Calculated properties

1. GaSbO4 (space group P21/c): HSE06 computed direct gap Eg^dir 3.16 eV
2. Rh₇Zn₄P₆ (space group Im3̄m): r2SCAN magnetic moment 0.00 μB/atom
3. RbTa₂PS₂ (space group P6₃/mmc): r2SCAN+rVV10 magnetic moment 0.00 μB/atom
4. Bi₂CdO₄ (space group R3̄m): HSE06+D3 volume per atom 17.5 A^3/atom [expt.: Bi2CdO4 (I41/amd): volume 17.49 Å³/atom (293 K, diffraction)]
5. NiO overlayer on MgO-covered Ag(100): VASP (PBE+U) work function Φ 3.70 eV, energy of ordering 46.9 meV, work of separation 0.357 J/m^2
6. Tl₂Zn₃Te₄ (space group C222): r2SCAN+rVV10 ΔHf -0.39 eV/atom
7. ScCo₆P₄ (space group P6̄m2): r2SCAN ΔHf -0.71 eV/atom
8. TlH₄F₅ (space group I4₁/a): r2SCAN+rVV10 magnetic moment 0.00 μB/atom